{"compound": "β-tridymite SiO2", "space_group": "P6_3/mmc", "system": "uniaxially strained by +1.6% along [0001]", "experiment": "unstrained SiO2 (phase not stated): band gap = 9.0 eV (indirect)", "method": "r2SCAN", "theoretical energy band gap [eV]": 5.87}
{"compound": "TaIrO4", "space_group": "P2_1/c", "method": "PBEsol", "remark": "doubtful: the gap is so narrow that the bands may be inverted", "hole eff. mass (directional harmonic avg.) [mₑ]": 1.023}
{"compound": "SnSi4Ge5", "space_group": "I-4m2", "system": "uniaxially strained by -1% along [001]", "method": "PBEsol", "E_strained − E_unstrained [meV per atom]": 0.728, "σ (uniaxial, tension positive) [GPa]": -0.957}
{"compound": "4H-ZnS", "space_group": "P6_3mc", "system": "initial symmetry P63mc, configuration 2", "experiment": "band gap = 3.85 eV (4H)", "method": "PBE0@PBE", "theoretical energy band gap [eV]": 4.21}
{"compound": "RbKSn2O3", "space_group": "R-3m", "system": "-0.5% biaxial strain in the (0001) plane", "method": "PBEsol", "out-of-plane strain normal to (0001) [%]": 0.095}
{"compound": "Na2LiAlF6", "space_group": "Fm-3m", "experiment": "Na2LiAlF6 (P21/c): volume = 10.65 Å³/atom (diffraction)", "method": "PET-OMAD-S (machine-learned potential)", "V/N [Å^3/atom]": 10.8}
{"compound": "SbB3N4", "space_group": "P-6m2", "system": "constrained to the AlB3N4 lattice", "method": "rev-vdW-DF2", "remark": "doubtful", "N(E) within ~0.2 eV of E_F [states/eV per atom]": 0.136}
{"compound": "ZrNb5N6", "space_group": "C2/m", "method": "PBE", "Nb-site bond length averaged over the 6 nearest neighbours [angstrom]": 2.233}
{"compound": "BeZn4Te5", "space_group": "I-4m2", "method": "PBE", "heat of formation [eV atom⁻¹]": -0.42}
{"compound": "BaSrF2Cl2", "space_group": "Imma", "system": "uniaxially strained by +0.75% along [001]", "method": "PET-MAD-S 1.6 (machine-learned potential)", "E_strained − E_unstrained [meV per atom]": 0.137, "σ (uniaxial, tension positive) [GPa]": 0.279}
{"compound": "In2SbP", "space_group": "P-4m2", "method": "PBE+D3(BJ)", "heat of formation [eV atom⁻¹]": -0.06}
{"compound": "wurtzite LiCl", "system": "pressurized to 2 GPa", "experiment": "LiCl (NaCl structure, Fm-3m) at ambient pressure: band gap = 9.4 eV", "method": "HSE06@PBE", "theoretical minimum direct band gap [eV]": 7.419}